Computed values

When a neutral vacant As site (Va_As) (next to 4 Ga) in Ga4BAs5 (I-4) (40-atom host supercell, chemical potentials taken from the elemental phases) is calculated with HSE06 (remark: doubtful: it includes the strain energy of another functional's geometry), the E_form is 3.76 eV.

When Tm2Pd2In (P4/mbm) is calculated with PBEsol, the magnetic moment is 0.54 Bohr magnetons per atom.

We ran r2SCAN on a neutral Mg-on-Ga antisite defect (Mg_Ga) in MgGa2SnO6 (P-3m1) (supercell of 40 atoms) and found that its mean outward displacement of first-shell atoms from the defect site is 0.057 Å and its displacement d_max of the most displaced host atom is 0.078 Å.

We ran r2SCAN on PdCu5 (100) (Cmmm) (slab thickness = 7.3 Å) (remark: doubtful) and found that its DOS near EF (about ±0.2 eV) is 0.344 states/eV per atom.

When V2ZnN (R-3m) is calculated with PBEsol, the DOS near EF (about ±0.4 eV) is 0.672 states/eV per atom.

We ran HSE06 on substitutional Pb on the Nb site (Pb_Nb) (site 1 of 3) in TaNb6C2N5 (P-6m2) (dopant: Pb, 5.56%) and found that its DOS near EF (about ±0.4 eV) is 0.277 states/eV per atom.

When a 2D slab of Zr3VSe8 (R-3m) (1-layer slab) is calculated with HSE06+D3(BJ) (remark: doubtful: it includes the strain energy of another functional's geometry), the formation enthalpy is -1.15 eV per atom.

We ran r2SCAN on the (100) surface of YFe4As2 (P42/mnm) (10.7 Å film) and found that its magnetic moment is 1.59 Bohr magnetons per atom.

We ran MACE-MPA-0 (machine-learned potential) on Mn2Sn3O8 (C2/m) and found that its compression modulus is 113 GPa.

We ran r2SCAN on Cu4Si (110) (I4/m) (slab thickness = 4.0 Å) and found that its mean distance to the closest neighbouring atom is 2.393 Å, its slab thickness between the outermost nuclei is 2.718 Å and its smallest interatomic separation is 2.377 Å.

When a neutral vacant W site (Va_W) (next to 1 Ge and 9 Si) in W3GeSi5 (Fmm2) (supercell of 27 atoms) is calculated with PBEsol, the DOS near EF (about ±0.4 eV) is 0.176 states/eV per atom.

When Ge3P4 (P-43m) is calculated with PBEsol, the calculated energy of the lowest unoccupied state relative to the highest occupied state is 0.000 eV.

When Hf3TiN (Amm2) is calculated with HSE06, the calculated E_gap is 0.00 eV.

We ran PET-OMat-S (machine-learned potential) on ZrMo3C2N2 (C2/m) and found that its mean atomic volume is 11.0 Å3/atom.

We ran HSE06 on a neutral O interstitial in Lu2O2S (P-3m1) (30-atom cell) and found that its calculated width of the largest electronic gap close to EF is 3.754 eV and its calculated energy of the lowest unoccupied state relative to the highest occupied state is 3.754 eV. As measured, undoped Lu2O2S (P-3m1) has a band gap of 4.48 eV (powder, diffuse reflectance).

We ran MACE-MPA-0 (machine-learned potential) on substitutional Hf on the Y site (Hf_Y) in YSc2Pd4In (R-3m) (1 in every 4 substituted) and found that its energy of substitution is 0.16 eV.